Calculated properties

GGA-PBEsol predicts that CdFePt2 (space group P4/mmm, no. 123) has an energy of formation of -0.3 eV per atom.

r²SCAN gives Hf3TaN3 (space group R3m) (on the lattice of Hf3ZrN3) a mean distance to the nearest neighbour of 2.240 Å and a mean distance from the Ta site to its 6 nearest neighbours of 2.216 Å.

HSE gives Al2B3N4P (space group Imm2, no. 44) a calculated smallest direct gap of 2.071 eV.

SG4 predicts that NiO6SeSr (space group P312, no. 149) (P = 6 GPa) (remark: without LO-TO splitting) has a top optical phonon of 726 cm⁻¹.

GFN1-xTB (tight binding) gives ordered InP0.5As0.5 (space group P3m1, no. 156) (under biaxial strain of +1.2% in the (0001) plane) a lowest optical phonon at the zone centre (negative if imaginary) of 23.35 cm⁻¹.

r²SCAN gives GaNRhSr2 (space group P4/mmm, no. 123) a density of 5.412 g/cm³, a mean distance to the nearest neighbour of 2.502 Å, a lattice constant a of 5.406 Å, a lattice constant c of 3.799 Å and a mean distance from the Rh site to its 2 nearest neighbours of 1.899 Å.

BLYP+D3 gives B1 calcia (under biaxial strain of +1% in the (110) plane) a calculated band gap of 3.7 eV. Experimentally, unstrained CaO (NaCl type, Fm-3m) has a band gap of 7.0 eV (approximate value).

r2SCAN+SOC predicts that Cu2Sc3 (space group I4/mmm, no. 139) (P = 4 GPa) has a volume of 18 Å³ per atom.

r2SCAN+rVV10 gives ClISr (space group P3m1, no. 156) a density of 3.716 g/cm³, a mean distance to the nearest neighbour of 3.031 Å, a lattice constant a of 4.604 Å, a lattice constant c of 6.086 Å and a mean distance from the Sr site to its 6 nearest neighbours of 3.097 Å. In the lab, ClISr (phase not stated) shows a density of 4.1 g/cm³ (Eu2+-doped).

vdW-DF-cx predicts that SiTe3Tl (space group P-31m, no. 162) has an elastic constant C33 of 51.32 GPa, an elastic constant C44 of 11.82 GPa and a Poisson's ratio (Hill average) of 0.337.

SevenNet-0 (machine-learned potential) gives Ag2GeHgS3Te (space group Cm, no. 8) a shear modulus (Hill average) of 8.88 GPa, a Young's modulus (Hill average) of 24.79 GPa, a Poisson's ratio (Hill average) of 0.396, a longitudinal speed of sound in a polycrystal of 3.013 km/s, a transverse speed of sound in a polycrystal of 1.250 km/s and an elastic Debye temperature of 142.1 K.

r2SCAN+SOC predicts that Ta3PtN (space group Pmmm) has a volume of 15 Å³ per atom.

AM05 gives ordered Mg0.25Hg0.75Se0.75Te0.25 (space group P3m1, no. 156) a shear modulus (Hill average) of 12.75 GPa, a Young's modulus (Hill average) of 35.06 GPa, an elastic constant C11 of 66.66 GPa, an elastic constant C12 of 41.42 GPa, an elastic constant C13 of 33.93 GPa and an elastic constant C33 of 67.47 GPa.

PET-OMAD-S (machine-learned potential) gives BGe2LaRu2 (space group P4/mmm, no. 123) a volume of 16 Å³ per atom.

r²SCAN predicts that AgGa2LiTe4 (space group I-4, no. 82) (+2.4% [110] uniaxial strain) has an energy relative to the unstrained cell of 2.106 meV/atom and a uniaxial stress, positive in tension of 0.916 GPa.

r²SCAN gives C5Mo2Si2Ti (space group R3m, no. 160) (under biaxial strain of -1% in the (0001) plane) a volume of 12 Å³ per atom.

HISS predicts that Heusler Ru2SiV (P = 7.5 GPa) (remark: not the ground state) has a net moment of 0.3 μB per atom.

HSE12s gives D019 MoRh3 a volume of 14 Å³ per atom. As measured, it has a volume of 14.02 Å³/atom (diffraction).

PET-OMat-S (machine-learned potential) predicts that Mo4Nb (space group R-3m, no. 166) has a bulk modulus of 234 GPa.

Stillinger-Weber (force field) gives ordered Hg0.75Zn0.25S0.75Se0.25 (space group P3m1, no. 156) a bulk modulus of 73 GPa.

GGA-PBEsol predicts that Al3Co3Li3Nb2V (space group Imm2, no. 44) has a transverse speed of sound in a polycrystal of 4.140 km/s and an elastic Debye temperature of 589.7 K.

LDA predicts that Ti4Si3Ge (space group Cm) has a calculated band gap of 0.0 eV.

MACE-MPA-0 (machine-learned potential) predicts that InAl4As2P3 (space group R3m) (remark: without LO-TO splitting) has a top optical phonon of 426 cm⁻¹.

LDA predicts that tin(II) selenide (space group P3m1, no. 156) ((0001) in-plane biaxial strain of +2.4%, no out-of-plane cell relaxation) (remark: doubtful: it relaxed to a cell whose proportions differ from the given one's by over 8%) has a density of states within about 0.2 eV of the Fermi level of 0.096 states/eV per atom, an energy relative to the unstrained cell of 6.622 meV/atom and a mean in-plane stress, positive in tension of 1.512 GPa.

r2SCAN+D3(BJ) predicts that Ca3MgO4 (space group Cmmm) (+0.8% uniaxial strain along [001]) has a calculated smallest direct gap of 4.535 eV.

GW (G0W0 from PBEsol) predicts that ordered ZnS0.2Se0.8 (space group R3m, no. 160) has a calculated band gap of 2.5 eV. When ZnS0.2Se0.8 (P63mc) is measured, the band gap is 2.84 eV (nanostructure, UV-vis absorption edge).

HSE06+D3 predicts that Hf2S4Se2Sn (space group P-3m1, no. 164) ([0001]–[1-100] shear strain: +1.8%) has a calculated band gap of 1.2 eV.

PBEsol+SOC gives AsP2RbZn4 (space group P4/mmm, no. 123) a volume of 21 Å³ per atom.

rev-vdW-DF2 gives Ca6S6Se2Zr (space group Fm-3m, no. 225) a volume of 25 Å³ per atom.

LDA (VWN) predicts that Mo2IrSi3 (space group P4/mmm) has a density of states within about 0.2 eV of the Fermi level of 0.617 states/eV per atom.

GGA-PBEsol gives rubidium ozonide (space group P21, no. 4) an energy of formation of -0.6 eV per atom.

rev-vdW-DF2 predicts that Hf4RhIn (space group P4/mmm) has an energy of formation of -0.5 eV per atom.